{"formula": "chalcopyrite silver gallium sulfide", "xc": "hybrid DFT (HSE06)", "unit-cell edge length a [Å]": 5.764, "lattice parameter c [Å]": 10.45, "mass per unit volume [g cm⁻³]": 4.622, "⟨dNN⟩ [Å]": 2.359, "smallest first-neighbour distance of silver [Å]": 2.568, "largest Ag–ligand distance in the first coordination shell [Å]": 2.568, "experimental value": "a = 5.755, c = 10.28 Å (chalcopyrite, 298 K), density 4.72 g/cm³ (chalcopyrite, X-ray)"}
{"formula": "CdHg3MgSe5", "sg": "Imm2", "case": "at 1.5 GPa", "xc": "DFT (r2SCAN)", "unit-cell edge length a [Å]": 4.314, "b-axis lattice constant [Å]": 4.314, "lattice parameter c [Å]": 30.08, "mass per unit volume [g cm⁻³]": 6.723, "⟨dNN⟩ [Å]": 2.617, "smallest first-neighbour distance of cadmium [Å]": 2.633}
{"formula": "thortveitite-type manganese pyrovanadate", "case": "(001) in-plane biaxial strain of -1.6%", "xc": "hybrid DFT (HSE06)", "unit-cell edge length a [Å]": 6.649, "b-axis lattice constant [Å]": 8.585, "lattice parameter c [Å]": 5.005, "mass per unit volume [g cm⁻³]": 3.864, "⟨dNN⟩ [Å]": 1.770, "smallest first-neighbour distance of manganese [Å]": 2.104, "experimental value": "Mn2V2O7 (beta, monoclinic, C2/m): a = 6.713, b = 8.725, c = 4.969 Å (diffraction, on the paper's own axes); unstrained Mn2V2O7 (thortveitite type, C2/m): density 3.8 g/cm³ (X-ray)"}
{"formula": "Lu₂AlNbO₇", "sg": "Cm", "case": "(001) in-plane biaxial strain of -0.8%", "xc": "DFT (r2SCAN)", "unit-cell edge length a [Å]": 6.613, "b-axis lattice constant [Å]": 9.096, "lattice parameter c [Å]": 5.236, "mass per unit volume [g cm⁻³]": 6.241, "⟨dNN⟩ [Å]": 1.875, "smallest first-neighbour distance of aluminum [Å]": 1.769}
{"formula": "Cu₃AsS₃Se", "sg": "Cm", "case": "(010) in-plane biaxial strain of -0.75%", "xc": "DFT (r2SCAN)", "unit-cell edge length a [Å]": 7.515, "b-axis lattice constant [Å]": 7.554, "lattice parameter c [Å]": 6.455, "mass per unit volume [g cm⁻³]": 4.889, "⟨dNN⟩ [Å]": 2.274, "smallest first-neighbour distance of sulfur [Å]": 2.255}
{"formula": "C₈H₂₀Cl₄Se₂Sn", "sg": "P2₁/c", "case": "P = 1 GPa", "xc": "r2SCAN+D3(BJ)", "unit-cell edge length a [Å]": 6.851, "b-axis lattice constant [Å]": 11.19, "lattice parameter c [Å]": 10.01, "mass per unit volume [g cm⁻³]": 2.332, "⟨dNN⟩ [Å]": 1.332, "smallest first-neighbour distance of selenium [Å]": 1.960, "experimental value": "C8H20Cl4Se2Sn (P21/c): a = 7.124, b = 11.536, c = 10.243 Å (single crystal, 120 K, single-crystal X-ray diffraction, on the paper's own axes)"}
{"formula": "ordered Cd₀.₇₅Hg₀.₂₅Te", "sg": "Fmm2", "case": "-0.75% uniaxial strain parallel to [110]", "xc": "hybrid DFT (HSE06)", "unit-cell edge length a [Å]": 9.279, "b-axis lattice constant [Å]": 9.205, "lattice parameter c [Å]": 13.21, "mass per unit volume [g cm⁻³]": 6.173, "⟨dNN⟩ [Å]": 2.838, "smallest first-neighbour distance of cadmium [Å]": 2.837}
{"formula": "84R-silicon carbide", "xc": "hybrid DFT (HSE06)", "unit-cell edge length a [Å]": 3.073, "lattice parameter c [Å]": 211.1, "mass per unit volume [g cm⁻³]": 3.238, "⟨dNN⟩ [Å]": 1.882, "experimental value": "a = 3.073, c = 218.657 Å (87R), density 3.21 g/cm³ (84R)"}
{"formula": "RhCo₆Pt", "sg": "P4/mmm", "xc": "DFT (PBEsol)", "unit-cell edge length a [Å]": 3.600, "lattice parameter c [Å]": 7.183, "mass per unit volume [g cm⁻³]": 11.62, "⟨dNN⟩ [Å]": 2.534, "smallest first-neighbour distance of rhodium [Å]": 2.530, "largest Rh–ligand distance in the first coordination shell [Å]": 2.546}
{"formula": "Ca₂MoO₄", "sg": "Cmce", "case": "P = 8 GPa", "xc": "DFT (r2SCAN)", "unit-cell edge length a [Å]": 12.53, "b-axis lattice constant [Å]": 5.224, "lattice parameter c [Å]": 5.228, "mass per unit volume [g cm⁻³]": 4.658, "⟨dNN⟩ [Å]": 2.051, "⟨dNN⟩ (Mo site, 6-fold coordination) [Å]": 1.972}
{"formula": "RbLiCuAs", "sg": "P2₁/m", "case": "(001) in-plane biaxial strain of +1%", "xc": "hybrid DFT (HSE06)", "unit-cell edge length a [Å]": 6.395, "b-axis lattice constant [Å]": 5.027, "lattice parameter c [Å]": 6.555, "mass per unit volume [g cm⁻³]": 3.647, "⟨dNN⟩ [Å]": 2.678, "smallest first-neighbour distance of rubidium [Å]": 3.394}
{"formula": "VPd7", "sg": "I4/mmm", "case": "+1% biaxial strain in the (110) plane", "xc": "DFT (r2SCAN)", "unit-cell edge length a [Å]": 3.914, "lattice parameter c [Å]": 15.50, "mass per unit volume [g cm⁻³]": 11.13, "⟨dNN⟩ [Å]": 2.700, "smallest first-neighbour distance of vanadium [Å]": 2.686, "largest V–ligand distance in the first coordination shell [Å]": 2.793}
{"formula": "MgGa₆Al", "sg": "P4/mmm", "case": "P = 7.5 GPa", "xc": "DFT (r2SCAN)", "remark": "doubtful: the k-mesh, or the interpolation on it, may be too coarse", "unit-cell edge length a [Å]": 3.909, "lattice parameter c [Å]": 8.295, "⟨dNN⟩ [Å]": 2.764, "smallest first-neighbour distance of magnesium [Å]": 2.764, "largest Mg–ligand distance in the first coordination shell [Å]": 2.863}
{"formula": "InGaAl₃O₈", "sg": "Cm", "xc": "DFT (r2SCAN)", "unit-cell edge length a [Å]": 10.31, "b-axis lattice constant [Å]": 5.758, "lattice parameter c [Å]": 4.931, "mass per unit volume [g cm⁻³]": 4.872, "⟨dNN⟩ [Å]": 1.882, "lattice angle β of the conventional cell [deg]": 113.6}
{"formula": "CdPb2ZnO4", "sg": "Imm2", "xc": "DFT (r2SCAN)", "unit-cell edge length a [Å]": 5.765, "b-axis lattice constant [Å]": 5.802, "lattice parameter c [Å]": 9.101, "mass per unit volume [g cm⁻³]": 7.159, "⟨dNN⟩ [Å]": 2.125, "smallest first-neighbour distance of lead [Å]": 2.316}
{"formula": "C12H10Cl2ZnN2O4", "sg": "P-1", "case": "+1.5% uniaxial strain along [100]", "xc": "HSE06+D3", "unit-cell edge length a [Å]": 3.659, "b-axis lattice constant [Å]": 6.564, "lattice parameter c [Å]": 13.97, "mass per unit volume [g cm⁻³]": 1.937, "⟨dNN⟩ [Å]": 1.254, "smallest first-neighbour distance of oxygen [Å]": 1.015}
{"formula": "ordered Hf₀.₅Zr₀.₅S₁.₂₅Te₀.₇₅", "sg": "Pm", "case": "-2.4% uniaxial strain parallel to [001]", "xc": "r2SCAN+D3(BJ)", "unit-cell edge length a [Å]": 6.497, "b-axis lattice constant [Å]": 3.743, "lattice parameter c [Å]": 12.71, "mass per unit volume [g cm⁻³]": 5.838, "⟨dNN⟩ [Å]": 2.616, "smallest first-neighbour distance of hafnium [Å]": 2.506}
{"formula": "MgIn₂SiN₄", "sg": "I4̄2m", "xc": "hybrid DFT (HSE06)", "unit-cell edge length a [Å]": 4.782, "lattice parameter c [Å]": 9.003, "mass per unit volume [g cm⁻³]": 5.455, "⟨dNN⟩ [Å]": 1.902, "smallest first-neighbour distance of silicon [Å]": 1.762, "largest Si–ligand distance in the first coordination shell [Å]": 1.762}
{"formula": "Na2HgSnS2Te2", "sg": "Fmm2", "case": "+0.5% uniaxial strain along [001]", "xc": "hybrid DFT (HSE06)", "unit-cell edge length a [Å]": 8.356, "b-axis lattice constant [Å]": 8.967, "lattice parameter c [Å]": 13.89, "mass per unit volume [g cm⁻³]": 4.367, "⟨dNN⟩ [Å]": 2.612, "smallest first-neighbour distance of sodium [Å]": 2.737}
{"formula": "C₂H₄S₂", "sg": "Pna2₁", "case": "P = 1.5 GPa", "xc": "HSE06+D3", "unit-cell edge length a [Å]": 11.85, "b-axis lattice constant [Å]": 3.845, "lattice parameter c [Å]": 8.759, "mass per unit volume [g cm⁻³]": 1.534, "⟨dNN⟩ [Å]": 1.273, "smallest first-neighbour distance of sulfur [Å]": 1.352}
{"formula": "In₂AsBi", "sg": "I4̄2d", "xc": "DFT (r2SCAN)", "unit-cell edge length a [Å]": 6.442, "lattice parameter c [Å]": 12.78, "mass per unit volume [g cm⁻³]": 6.433, "⟨dNN⟩ [Å]": 2.728}
{"formula": "Ti₂Nb₄Mo₈AlAg", "sg": "C2/m", "case": "+0.8% uniaxial strain parallel to [100]", "xc": "DFT (r2SCAN)", "unit-cell edge length a [Å]": 15.06, "b-axis lattice constant [Å]": 4.498, "lattice parameter c [Å]": 7.796, "mass per unit volume [g cm⁻³]": 8.746, "⟨dNN⟩ [Å]": 2.720, "smallest first-neighbour distance of aluminum [Å]": 2.768}
{"formula": "Bi₂TeI", "sg": "R3̄m", "case": "(0001) in-plane biaxial strain of -1.6%", "xc": "r2SCAN+D3(BJ)", "unit-cell edge length a [Å]": 4.311, "lattice parameter c [Å]": 56.38, "mass per unit volume [g cm⁻³]": 7.383, "⟨dNN⟩ [Å]": 3.085, "smallest first-neighbour distance of iodine [Å]": 3.266, "largest I–ligand distance in the first coordination shell [Å]": 3.266, "experimental value": "unstrained Bi2TeI (R-3m): a = 4.38 Å (XRD)"}
{"formula": "ZrCrSi₄C₆", "sg": "Pmm2", "case": "-2% uniaxial strain parallel to [001]", "xc": "DFT (r2SCAN)", "unit-cell edge length a [Å]": 3.178, "b-axis lattice constant [Å]": 3.187, "lattice parameter c [Å]": 13.42, "mass per unit volume [g cm⁻³]": 4.002, "⟨dNN⟩ [Å]": 1.919, "smallest first-neighbour distance of chromium [Å]": 1.904}